{"formula": "yttrium palladium antimonide YPd2Sb", "case": "film with its surfaces parallel to the (11-20) planes, ca. 11 Å thick, in the ordered crystal's own setting", "xc": "HSE06", "calculated band gap [eV]": 0.00}
{"formula": "Mg11MnB4N12", "sg": "Amm2", "case": "far pair", "xc": "r2SCAN+rVV10", "remark": "doubtful: the cell, or its vacuum, may be too small for this result", "interaction energy of the pair (negative for attraction) [eV]": 0.053}
{"formula": "La14InSn intermetallic", "sg": "P4/mmm", "case": "neutral indium interstitial, 32-atom simulation cell", "xc": "HSE06", "density of states within about 0.4 eV of the Fermi level [states/eV per atom]": 1.048}
{"formula": "Au3Al2 intermetallic", "sg": "Pnma", "case": "copper incorporated on the gold sublattice (next to 6 Al and 4 Au), 1 out of 24", "xc": "HSE06", "substitution energy [eV]": 0.61}
{"formula": "Ru2FeAl intermetallic", "sg": "P4/mmm", "case": "mercury incorporated on the aluminum sublattice, 1 out of 8", "xc": "PBEsol+DMFT", "largest lasting moment of a d shell in the paramagnet [μB]": 2.435, "largest instantaneous moment of a d shell [μB]": 2.707}
{"formula": "ScPo (11-20) surface", "sg": "P6_3/mmc", "case": "thickness t = 4.0 Å", "xc": "LDA", "work function [eV]": 3.67}
{"formula": "barium palladium phosphide BaPd2P4", "sg": "I4/mmm", "case": "oxygen incorporated on the phosphorus sublattice, 1 out of 16", "xc": "PBEsol", "density of states within about 0.4 eV of the Fermi level [states/eV per atom]": 0.272}
{"formula": "Mn3Sn2 intermetallic", "sg": "R-3m", "xc": "r2SCAN", "remark": "not the ground state; doubtful", "formation energy [eV per atom]": -0.04}
{"formula": "Bi2Si3O9", "sg": "P6_3/m", "case": "ruthenium incorporated on the silicon sublattice, 1 out of 6", "xc": "HSE06", "calculated widest gap near the Fermi level [eV]": 2.972, "calculated gap between filled and empty levels [eV]": 2.972}
{"formula": "Ti3Rh4Au intermetallic", "sg": "R-3m", "case": "(10-10) face, thickness t = 5.0 Å", "xc": "PBEsol", "work function [eV]": 4.24}
{"formula": "CaPd6Bi intermetallic", "sg": "P4/mmm", "case": "europium incorporated on the calcium sublattice, 1 out of 4", "xc": "HSEsol", "density of states within about 0.4 eV of the Fermi level [states/eV per atom]": 0.343, "spin polarisation near the Fermi level [%]": 22.37, "net spin moment of the cell [μB]": 6.851, "largest spin moment on one atom [μB]": 6.774}
{"formula": "Pt2Sn intermetallic", "sg": "I4/mmm", "case": "(100) face, thickness t = 9.8 Å", "xc": "PBEsol", "work function [eV]": 4.88}
{"formula": "barium strontium lead oxide BaSr2PbO5", "sg": "P-42m", "xc": "MS1", "formation energy [eV per atom]": -2.14}
{"formula": "ordered Sc2S0.5Te2.5", "sg": "C2/m", "xc": "PBEsol", "lowest optical phonon at the zone centre (negative if imaginary) [cm⁻¹]": 57.29}
{"formula": "kesterite Cu2ZnSnSe4", "sg": "I-4", "case": "Ga substituting for Cu (site 1 of 2), 1 in 8", "xc": "HSE06", "remark": "doubtful", "substitution energy [eV]": 1.41}
{"formula": "RhPt2Al3", "sg": "P4/mmm", "case": "(110) surface, 6.2 Å film", "xc": "r2SCAN+SOC", "work function [eV]": 4.96}
{"formula": "ordered InP0.25As0.75 (010) surface", "sg": "Cm", "case": "thickness t = 10.7 Å", "xc": "PBEsol", "electron affinity [eV]": 4.20}
{"formula": "strontium palladium arsenide Sr2Pd4As3", "sg": "I-4m2", "case": "(100) face, thickness t = 8.5 Å", "xc": "PBEsol", "work function [eV]": 3.93}
{"formula": "Rh2CeB2C (100) surface", "sg": "I4/mmm", "case": "thickness t = 5.7 Å", "xc": "BEEF-vdW", "work function [eV]": 4.22}
{"formula": "ruthenium bismuth antimonide RuBiSb", "sg": "P2_1/c", "case": "(010) face, thickness t = 6.8 Å", "xc": "HSE12s", "ionization energy [eV]": 4.77}
{"formula": "NiPd7Cu2Ag2 intermetallic", "sg": "P1", "xc": "EAM (force field)", "shear modulus (Hill average) [GPa]": 43.32, "Young's modulus (Hill average) [GPa]": 119.6, "highest zone-centre vibration of the computed cell [cm⁻¹]": 217.8, "energy of mixing from Pd4CuAg and Ni4CuAg in the C2/m structure [meV/atom]": 3.853, "Poisson's ratio (Hill average)": 0.381, "longitudinal speed of sound in a polycrystal [km/s]": 4.522}
{"formula": "Sr3Mg2Au3Sn intermetallic", "sg": "Amm2", "case": "(010) face, thickness t = 13.5 Å", "xc": "HSE12s", "remark": "doubtful: it includes the strain energy of another functional's geometry", "surface energy [J/m²]": 0.77}
{"formula": "Y4GeBiSe2", "sg": "P2/m", "case": "Pb substituting for Bi, 1 in 4", "xc": "r2SCAN", "lattice constant a [Å]": 7.265, "lattice constant b [Å]": 4.213, "lattice constant c [Å]": 7.344, "mean distance from the doped site to its 6 nearest neighbours [Å]": 2.997, "change in volume per atom [%]": 0.105}
{"formula": "tin niobium oxide Sn2Nb2O7", "sg": "C2/m", "case": "gallium incorporated on the tin sublattice, 25% Ga-doped", "xc": "revPBE0", "calculated widest gap near the Fermi level [eV]": 2.187, "calculated gap between filled and empty levels [eV]": 2.187, "net spin moment of the cell [μB]": 1, "measured": "undoped Sn2Nb2O7 (Fd-3m): band gap 2.3 eV (powder, diffuse reflectance absorption edge)"}